Nb3Co8NiGa4 (space group Pm-3m) | GGA-PBE | magnetic moment per atom: 0.48 μB/atom
Li4Cr5Sn3O16 (space group Cm) | PBE+U | magnetic moment per atom: 0.50 μB/atom
LiEuSb (space group Pnma) | PBE+U | magnetic moment per atom: 2.33 μB/atom
W2NiLi2O8 (space group P-1, #2), +1% (010) biaxial strain | mBJ | magnetic moment per atom: 0.15 μB/atom
Al2NiO4 (space group Fd-3m, #227) | GGA-PBEsol | magnetic moment per atom: 0.29 μB/atom
Co4CrSi2 (space group Pnma, #62) | GGA-PBE | magnetic moment per atom: 0.00 μB/atom
Ni3Co3Fe2 (space group Pmc21, #26), strained +5.4% in shear between [001] and [010] | LDA | magnetic moment per atom: 1.42 μB/atom
Fe (space group Im-3m, #229) | GGA-PBE | magnetic moment per atom: 2.04 μB/atom [experiment: saturation moment per atom 2.22 μB (magnetization)]
Ba3SrRu2O9 (space group P-3m1) | GGA-PBE (remark: doubtful) | magnetic moment per atom: 0.08 μB/atom
GaFe3 (space group Fm-3m, #225), in the unit cell of Fe3Si | r²SCAN | magnetic moment per atom: 1.67 μB/atom
SnZnNiCo (space group P4mm, #99), +2.4% biaxial (001) strain at constant perpendicular cell length | GGA-PBE | magnetic moment per atom: 0.20 μB/atom
Fe3Si (space group Fm-3m), at 10 GPa | r²SCAN | magnetic moment per atom: 1.56 μB/atom [experiment: Fe3Si (D0_3, Fm-3m) at ambient pressure: saturation moment per atom 1.27 μB (6.5 K, bulk, prepared at 800 C)]
Co7W (space group Pmm2, #25), +1.5% biaxial (100) strain at constant perpendicular cell length | GGA-PBE | magnetic moment per atom: 1.13 μB/atom
VBiSe4 (space group Cm, #8) | PBE+D3(BJ) | magnetic moment per atom: 0.04 μB/atom
Fe4N (space group Pm-3m) | revPBE | magnetic moment per atom: 1.75 μB/atom [experiment: saturation moment per atom 1.8 μB (γ', 0 K)]
MnS (space group I-4m2, #119) | AM05 | magnetic moment per atom: 0.00 μB/atom
Fe3VN (space group Pm-3m, #221) | rSCAN (remark: doubtful) | magnetic moment per atom: 0.84 μB/atom
Ca3MnO4 (space group C2/m), +1% biaxial strain in the (010) plane | r²SCAN | magnetic moment per atom: 0.62 μB/atom
Pt3Fe (space group P4/mmm, #123), pressure: 1.5 GPa | GGA-PBEsol | magnetic moment per atom: 0.00 μB/atom [experiment: Fe0.25Pt0.75 (alloy, Fm-3m) at ambient pressure: saturation moment per atom 0.94 μB (4.2 K, magnetization)]
FeNiB (space group Cm) | r²SCAN | magnetic moment per atom: 0.88 μB/atom
MoIrO4 (space group Cmmm, #65) | LDA (remark: not the ground state) | magnetic moment per atom: 0.00 μB/atom
CoFe7 (space group Im-3m, #229) | LAK | magnetic moment per atom: 2.65 μB/atom
FeInO3 (space group Pm-3m, #221), in the unit cell of LaFeO3 | PBE+U | magnetic moment per atom: 0.89 μB/atom
NaCrS2 (space group R-3m), on the lattice of NaCrSe2 | LDA | magnetic moment per atom: 0.75 μB/atom
cubic RuSrO3 (space group Pm-3m, #221) | r²SCAN | magnetic moment per atom: 0.43 μB/atom [experiment: RuSrO3 (orthorhombic perovskite, Pnma): saturation moment per atom 0.28 μB]
VB2O4F (space group P32, #145) | PBE+U | magnetic moment per atom: 0.25 μB/atom
IrCo2Ni (space group P-6m2), on the lattice of FeCo2Ni | GGA-PBEsol | magnetic moment per atom: 0.96 μB/atom
Sn2GaCuO6 (space group Pmm2, #25) | r²SCAN | magnetic moment per atom: 0.02 μB/atom
Ni2SrNaF7 (space group Imma, #74) | PBE+U | magnetic moment per atom: 0.00 μB/atom
B2 CoHf (space group Pm-3m) | LAK (remark: not the ground state; doubtful) | magnetic moment per atom: 0.48 μB/atom
CuNi (space group Pm-3m, #221), pressure: 12 GPa | WC | magnetic moment per atom: 0.07 μB/atom
MnRuO4 (space group Cmmm, #65) | PW91 (remark: doubtful) | magnetic moment per atom: 0.24 μB/atom